Computed values

PBE run on TaTiCo6Al4 (Pmm2), -1% biaxial strain in the (001) plane finished: magnetic moment per atom = 0.25 Bohr magnetons per atom
PBE run on tetragonal Ru2PbCaO6 (I-42m) finished: magnetic moment per atom = 0.33 Bohr magnetons per atom
PBE run on tetragonal MnTiSr2O6 (P4/mmm), biaxial ε∥ = -0.8%, (001) plane (remark: not the ground state) finished: magnetic moment per atom = 0.30 Bohr magnetons per atom
PBEsol+U run on orthorhombic CoCdF4 (Cmmm), opposite spins on successive (010) layers finished: magnetic moment per atom = 0.00 Bohr magnetons per atom
PBEsol run on monoclinic Fe4Ni3 (C2/m) finished: magnetic moment per atom = 1.66 Bohr magnetons per atom
r²SCAN run on hexagonal BiGaFe3Y (P-6m2) (remark: not the ground state) finished: magnetic moment per atom = 1.13 Bohr magnetons per atom
PBE+U run on monoclinic CrAgGe2O6 (C2/c) finished: magnetic moment per atom = 0.30 Bohr magnetons per atom
PBE run on trigonal CrMo2Zr3N6 (P3m1) (remark: not the ground state) finished: magnetic moment per atom = 0.18 Bohr magnetons per atom
LDA run on In2MnSnTe4 (I-42m), +1.6% biaxial strain in the (001) plane finished: magnetic moment per atom = 0.00 Bohr magnetons per atom
r²SCAN run on monoclinic Fe3Ba2O5 (P2/m) finished: magnetic moment per atom = 0.00 Bohr magnetons per atom
LAK run on rhombohedral Cr4S3Se3 (R3), ε_[0001] = +1.6%, uniaxial finished: magnetic moment per atom = 0.00 Bohr magnetons per atom
r²SCAN run on orthorhombic PdCo2Fe (Pmmm) finished: magnetic moment per atom = 1.72 Bohr magnetons per atom
r²SCAN run on monoclinic CrSbO2F2 (C2/c) finished: magnetic moment per atom = 0.00 Bohr magnetons per atom
PBEsol run on rhombohedral FeMgO2 (R-3m), biaxial ε∥ = +1.6%, (0001) plane finished: magnetic moment per atom = 1.00 Bohr magnetons per atom
LDA run on orthorhombic Ru2PbSrO6 (Imm2) finished: magnetic moment per atom = 0.26 Bohr magnetons per atom
PBE run on cubic RuZrBa2O6 (Fm-3m), under 1.5 GPa pressure finished: magnetic moment per atom = 0.20 Bohr magnetons per atom
PBE run on tetragonal NiFeMn2 (P4/mmm), under uniaxial strain of -2.25% in the [110] direction, other dimensions fixed finished: magnetic moment per atom = 1.89 Bohr magnetons per atom
PBEsol run on Ti2CrN3 (C2/m) finished: magnetic moment per atom = 0.21 Bohr magnetons per atom
PBE+U run on hexagonal Ga8GdLiNa2 (P6/mmm) finished: magnetic moment per atom = 0.00 Bohr magnetons per atom
rSCAN run on L12 Ni3Pt (Pm-3m) finished: magnetic moment per atom = 0.71 Bohr magnetons per atom [experimental value: saturation moment per atom 0.415 μB (Cu3Au type, 0 K, ordered state)]
PBEsol run on monoclinic FeNi (C2/m), +1.5% biaxial (001) strain at constant perpendicular cell length finished: magnetic moment per atom = 1.61 Bohr magnetons per atom [experimental value: unstrained FeNi (alloy, Fm-3m): saturation moment per atom 1.64 μB (magnetic induction)]
PBEsol run on monoclinic Co3CdO4 (Pm) (remark: not the ground state) finished: magnetic moment per atom = 1.10 Bohr magnetons per atom
PBEsol run on tetragonal Ni6Pd5Mn (P4/mmm) finished: magnetic moment per atom = 0.74 Bohr magnetons per atom
LDA run on monoclinic NiPtMnCo2Al5 (Pm) finished: magnetic moment per atom = 0.10 Bohr magnetons per atom